Calculated properties

rhombohedral Ga$_2$Al$_2$BSb$_5$ (space group R3m); PBEsol; density of states within about 0.2 eV of the Fermi level 0.035 states/eV per atom; shear modulus (Hill average) 32.18 GPa; Young's modulus (Hill average) 81.42 GPa; elastic constant C11 101.3 GPa; elastic constant C12 35.83 GPa; elastic constant C13 31.10 GPa
tetragonal Nb$_5$In (space group P4/mmm), +3.6% biaxial strain in the (001) plane, other dimensions held; r2SCAN+D3(BJ)-ATM; density of states within about 0.2 eV of the Fermi level 0.789 states/eV per atom; energy relative to the unstrained cell 52.77 meV/atom; mean in-plane stress, positive in tension 11.70 GPa
TiZnGe (space group P-6m2); optPBE-vdW; density of states within about 0.2 eV of the Fermi level 0.780 states/eV per atom; mean Fermi velocity 2.815 10⁵ m/s; Drude plasma energy (mean over directions) 3.736 eV; Drude plasma energy (in the basal plane) 3.453 eV; Drude plasma energy (along c) 4.245 eV; resistivity times mean free path, ρλ (mean over directions) 12.80 10⁻¹⁶ Ω m²
rhombohedral Sr$_2$PtAu$_3$ (space group R-3m); SCAN+rVV10; density of states within about 0.2 eV of the Fermi level 0.470 states/eV per atom
Sc2ZrIn (space group P4/mmm), -2% biaxial strain in the (001) plane; r2SCAN+D3(BJ)-ATM; density of states within about 0.2 eV of the Fermi level 0.862 states/eV per atom; mean Fermi velocity 3.023 10⁵ m/s; mean in-plane stress, positive in tension -1.259 GPa
orthorhombic ordered Sn$_{0.5}$Ge$_{0.25}$Si$_{0.25}$ (space group Pmm2), +0.75% biaxial strain in the (001) plane; r2SCAN-L; density of states within about 0.2 eV of the Fermi level 0.047 states/eV per atom
tetragonal BaNiPF (space group P4/nmm), +1.6% biaxial strain in the (001) plane; WC; density of states within about 0.2 eV of the Fermi level 0.405 states/eV per atom
tetragonal Ag$_2$Zn (space group I4/mmm), +1.2% biaxial strain in the (100) plane; LAK; density of states within about 0.2 eV of the Fermi level 0.270 states/eV per atom; mean Fermi velocity 11.97 10⁵ m/s
Sc2PtAg (space group P4/mmm), on the lattice of Sc2NiAg; r2SCAN+SOC; density of states within about 0.2 eV of the Fermi level 0.620 states/eV per atom
NbNiCu2 (space group Pmmn); HSEsol; density of states within about 0.2 eV of the Fermi level 0.422 states/eV per atom
tetragonal PtCu$_2$Al (space group P4/mmm); vdW-DF; density of states within about 0.2 eV of the Fermi level 0.389 states/eV per atom; mean Fermi velocity 7.049 10⁵ m/s
MgAgSn (space group F-43m); BEEF-vdW; density of states within about 0.2 eV of the Fermi level 0.359 states/eV per atom; mean Fermi velocity 9.835 10⁵ m/s; Drude plasma energy (mean over directions) 6.586 eV; resistivity times mean free path, ρλ (mean over directions) 12.01 10⁻¹⁶ Ω m²
Zr2HfGa5 (space group I4mm); HSE06; density of states within about 0.2 eV of the Fermi level 0.385 states/eV per atom
NiAu (space group P4/nmm); HSEsol (remark: doubtful: the cell isn't fully relaxed); density of states within about 0.2 eV of the Fermi level 0.349 states/eV per atom; spin polarisation near the Fermi level -40.48 %; largest spin moment on one atom 0.976 μB
rhombohedral Sc$_2$SiTe (space group R3m); PBEsol; density of states within about 0.2 eV of the Fermi level 0.328 states/eV per atom; mean Fermi velocity 4.163 10⁵ m/s; shear modulus (Hill average) 33.66 GPa; Young's modulus (Hill average) 87.56 GPa; elastic constant C11 107.3 GPa; elastic constant C12 48.33 GPa
orthorhombic WP$_2$; r2SCAN+SOC; density of states within about 0.2 eV of the Fermi level 0.170 states/eV per atom
cubic TiIrCoIn (space group F-43m); r²SCAN; density of states within about 0.2 eV of the Fermi level 0.356 states/eV per atom; mean Fermi velocity 4.189 10⁵ m/s; spin polarisation near the Fermi level 78.06 %; largest spin moment on one atom 1.427 μB
orthorhombic TiMo$_3$ (space group Immm); r2SCAN+rVV10; density of states within about 0.2 eV of the Fermi level 0.618 states/eV per atom; mean Fermi velocity 5.198 10⁵ m/s
YTaN2 (space group P63/mmc), on the lattice of ScTaN2; r²SCAN; density of states within about 0.2 eV of the Fermi level 0.026 states/eV per atom
tetragonal ordered Hf$_{0.5}$Ti$_{1.5}$Zn (space group P4mm), on the lattice of HfTi3Cu2; HSE06; density of states within about 0.2 eV of the Fermi level 0.645 states/eV per atom
trigonal Al$_4$N$_3$P (space group P3m1), at 6 GPa; PBEsol; density of states within about 0.2 eV of the Fermi level 0.098 states/eV per atom
tetragonal YHfZn$_4$ (space group P4/mmm), on the lattice of YHfCu4; r2SCAN+SOC; density of states within about 0.2 eV of the Fermi level 0.737 states/eV per atom
trigonal LuMn$_2$Sb$_2$ (space group P-3m1); r2SCAN+SOC; density of states within about 0.2 eV of the Fermi level 0.503 states/eV per atom; largest spin moment on one atom 3.861 μB; largest orbital moment on one atom, in size 0.023 μB
FeB (space group Pnma), on the lattice of VB; LDA; density of states within about 0.2 eV of the Fermi level 1.005 states/eV per atom; spin polarisation near the Fermi level -55.84 %; largest spin moment on one atom 1.337 μB; vs lab value: unstrained FeB (Pnma): ordered moment 1.1 μB (for Fe, 4 K, magnetisation)